formula; symmetry; case; functional; remark; result; measured
AlInAu; P4/nmm; -; r²SCAN; -; ΔE_f -0.4 eV per atom; -
LuYO2(O2); P3m1; -; HSE06; without LO-TO splitting; ω_max(Γ) 985 cm-1; -
defect chalcopyrite In2HgTe4; -; temperature: 300; PBEsol; -; κ_L along the c axis at 300 K from the phonon BTE with PBEsol 1.34 W/mK; -
Zn2TeS; Cm; -; HSE06; -; "calculated minimum vertical gap between the valence and conduction bands 2.04 eV; mass density 4.99 g/cm3; energy relative to the most stable decomposition products 49 meV atom⁻¹"; -
antiperovskite InPr3N; Pm-3m; -; r²SCAN; -; V/N 26 Å³/atom; volume = 25.14 Å³/atom (diffraction)
UMg2SrN4; I4/mmm; -; r²SCAN; -; total magnetic moment per atom 0.0 Bohr magnetons per atom; -
SnO5S(011) surface; Pnma; -; r²SCAN; -; ionization energy 9.4 eV; -
GaZn3Li(011) surface; Cmcm; -; r²SCAN; -; surface energy 0.7 J/m^2; -
Ti6ON(11-23) surface; P-31c; -; r²SCAN; -; surface energy 2.2 J/m^2; -
Ag2InGaO4; P-3m1; -; r²SCAN; -; calculated band gap E_g 0.8 eV; -
CuCrVS4; Imma; -; r²SCAN; -; "imaginary part of the interband dielectric function averaged over 800–2500 nm 11.7; spectrally averaged (700–1350 nm) volume-normalised absorption of a small nanosphere in water 8.87 μm² per μm³; spectrally averaged (400–700 nm) volume-normalised absorption of a small nanosphere in water 10.4 μm² per μm³"; -
Mg14HgCdO16; P4/mmm; -; HSE06; -; ΔE_f -2.4 eV per atom; -
InGeSe3; R-3; -; r²SCAN; -; "modulus of rigidity (G) 14 GPa; modulus of elasticity in tension 35 GPa"; -
Ruddlesden-Popper Fe2Sr3O6; I4/mmm; -; r²SCAN; -; "highest zone-centre vibrational wavenumber excluding the longitudinal-optical (LO) shift 640 cm-1; relative contribution of the strongest band to the total infrared intensity 46 %; IR intensity of the strongest mode 4049 km/mol per formula unit; total IR intensity per unit volume 58.66 km/mol per Å³; position of the strongest IR band 293 cm-1"; -
CoSrGe3; I4mm; -; r²SCAN; -; "r2SCAN resistivity of a square wire of width 8 nm at 300 K, including any spin-orbit correction 33.7 uOhm cm; τ_Drude (300 K, r2SCAN, SOC-corrected where applicable) 13.5 fs; ρ_ph(77 K) from Ziman's formula (r2SCAN, with any SOC correction) 4.40 uOhm cm; ħω_p (r2SCAN, incl. any SOC correction) 3.66 eV; d ln ρ_e-ph/dT at T = 300 K (r2SCAN, SOC-corrected where applicable) 0.360 % per K; resistivity anisotropy ρ_max/ρ_min (r2SCAN, with any spin-orbit correction) 1.60"; -
KIr2O6; P-31m; -; r²SCAN; the magnetic order is undecided; total magnetic moment per atom 0.0 Bohr magnetons per atom; -
CdAlSbTe; R3m; -; first-order quasi-harmonic phonons in HSE06 (with r2SCAN's k-mesh correction); -; "HSE06 equilibrium volume at 300 K with phonon contributions 32.16 Å³/atom; degree of cancellation of the positive part of the thermal expansion by negative-γ phonon modes at 300 K with the HSE06 hybrid functional 32 %"; -
CrInF6; R-3; -; r2SCAN+U; the magnetic order is undecided; "maximum magnetic moment on an individual atom 2.42 Bohr magnetons; saturation magnetic polarisation J_s 0.33 T; E(lowest non-FM order) − E(FM) 0.0 meV per magnetic atom"; -
SrZn2O3; Immm; -; Boltzmann equation in r2SCAN; -; "wave-like tunneling fraction of the lattice thermal conductivity at 300 K from the Boltzmann transport equation with r2SCAN 9.79 %; r2SCAN anisotropy ratio (max/min) of the lattice thermal conductivity κ_L at 300 K 1.21; κ_lat along the lowest-conductivity axis (T = 300 K, r²SCAN) 4.09 W/mK; average frequency-normalised phonon broadening at 300 K at the r2SCAN level 5.0 %; average lattice thermal conductivity at 300 K from the Boltzmann transport equation with r2SCAN 4.52 W/mK"; -
Mg2P2Se6; R-3; -; r2SCAN+rVV10; -; "modulus of rigidity (G) 18 GPa; modulus of elasticity in tension 45 GPa"; -
Al9Fe2; P21/c; -; r²SCAN; -; "mass density 3.58 g/cm3; energy relative to the most stable decomposition products 35 meV atom⁻¹; E_coh 3.93 eV per atom; electronic DOS g(E_F) 0.30 per eV per atom"; -
SrCdGa4O8; Imm2; (130) surface; r²SCAN; perhaps lowered by a distortion; surface energy 1.4 J/m^2; -
BaPd2SbAs; I4/mmm; -; r²SCAN; -; compression modulus 78 GPa; -
FeCuAg2O4; P2/m; temperature: 300, mass of: Fe, mass: 127.0; Boltzmann equation in r2SCAN+U, with Fe's mass set to 127; without scattering by spins; "Tr(κ_ph)/3 at T = 300 K from the phonon Boltzmann equation at the r2SCAN+U level, with one atomic species assigned a different mass 17.27 W/mK; largest eigenvalue of the κ_l tensor at 300 K (Peierls–Boltzmann equation, r2SCAN+U, mass of one species rescaled) 25.33 W/mK; lowest directional κ_L at 300 K (r2SCAN+U, phonon BTE, one element's mass altered) 11.70 W/mK; κ_L,max/κ_L,min at 300 K with the mass of one element modified (r²SCAN+U, BTE) 2.17; average κ_L without isotope scattering at 300 K (r2SCAN+U BTE, one element's mass changed) 17.47 W/mK; r²SCAN+U phonon BTE thermal conductivity in the a direction at 300 K with a modified mass for one atomic species 11.70 W/mK"; -